DFT-PBEsol gives Cu2Ag2EuBaGe4 (C222, #21) a volume of 19.7 Å³ per atom. DFT-r2SCAN gives TiZrCa2O6 (P4/mmm, #123) a volume of 12.8 Å³ per atom. DFT-r2SCAN gives GaCo6MgC2 (Fm-3m, #225) (ferromagnetic configuration) (remark: doubtful) a volume of 10.6 Å³ per atom. PET-OMat-S (machine-learned potential) predicts that CuSrTeO6 (P-31c, #163) has a volume of 14.0 Å³ per atom. DFT-PBEsol predicts that MgCd2Zn2O5 (I-4m2) has a volume of 13.5 Å³ per atom. DFT-PBEsol predicts that full-Heusler SnCo2Ti has a volume of 13.5 Å³ per atom. Experiment gives it a volume of 14.02 Å³/atom (diffraction). DFT-r2SCAN predicts that PdNi4Ag (F-43m) (remark: doubtful: a missing or small moment may come from starting with too little spin, or none) has a volume of 12.3 Å³ per atom. MACE-MPA-0 (machine-learned potential) gives ZrTaSr2O6 (R-3, #148) a volume of 13.9 Å³ per atom. MACE-MPA-0 (machine-learned potential) predicts that MoNbO5 (P4/nmm, #129) has a volume of 15.1 Å³ per atom. rev-vdW-DF2 predicts that PdCaCl6 (R-3m, #166) has a volume of 28.4 Å³ per atom. r²SCAN+D3(BJ) gives TaW3S5Te3 (P3m1) (-2.25% biaxial strain in the (0001) plane) a volume of 20.1 Å³ per atom. DFT-PBEsol gives PdTi5 (P4/mmm, #123) ([001] axis strained uniaxially by -0.8%) a volume of 16.1 Å³ per atom. MACE-MPA-0 (machine-learned potential) predicts that MoWTaN3 (R3, #146) ([0001] axis strained uniaxially by +0.75%) has a volume of 10.4 Å³ per atom. DFT-r2SCAN predicts that NiCo5 (Cmmm, #65) ([100] axis strained uniaxially by +0.8%) has a volume of 10.8 Å³ per atom. PET-OMat-S (machine-learned potential) gives Tl3K2 (I4/mmm, #139) a volume of 41.7 Å³ per atom. AM05 gives Al8Au (I4/mmm, #139) (+1.5% isotropic strain within the (100) plane) a volume of 16.3 Å³ per atom.